First-principles data

ZnHg2SeTe2 (Imm2, #44), -1.2% strain applied along the [100] axis by DFT (LDA) -> atomic volume 29.3 Å^3/atom
Li2KSeCl (I4mm, #107) by DFT (r2SCAN) -> atomic volume 23.1 Å^3/atom
MoMnTa8 (P-1, #2), 5 GPa by MACE-MPA-0 (machine-learned potential) -> atomic volume 16.8 Å^3/atom
Sn2S (P6_3/mmc, #194) by PET-OMAD-S (machine-learned potential) -> atomic volume 23.6 Å^3/atom
SiSn (P-6m2, #187), +2% biaxial strain parallel to (0001) by WC -> atomic volume 27.7 Å^3/atom
GaAgSSe (I2_12_12_1, #24) by r²SCAN+SOC -> atomic volume 23.1 Å^3/atom
VZn3Cu2 (P4/mmm) by DFT (LDA) -> atomic volume 12.2 Å^3/atom
La2O3 (R-3c, #167) by DFT-PBEsol -> atomic volume 17.1 Å^3/atom; vs experimental value: La2O3 (Ia-3): volume = 18.62 Å³/atom (diffraction)
AuPtNb2 (P4/mmm, #123) by optB88-vdW -> atomic volume 17.1 Å^3/atom
Mg2Cd2S3Se (Pmm2, #25), 3 GPa by DFT-PBEsol -> atomic volume 23.3 Å^3/atom
L12 Pd3Ti by HISS -> atomic volume 14.6 Å^3/atom; vs experimental value: volume = 13.94 Å³/atom (diffraction)
FeSi-type AlPt, +2.4% strain applied along the [111] axis by TPSS -> atomic volume 14.8 Å^3/atom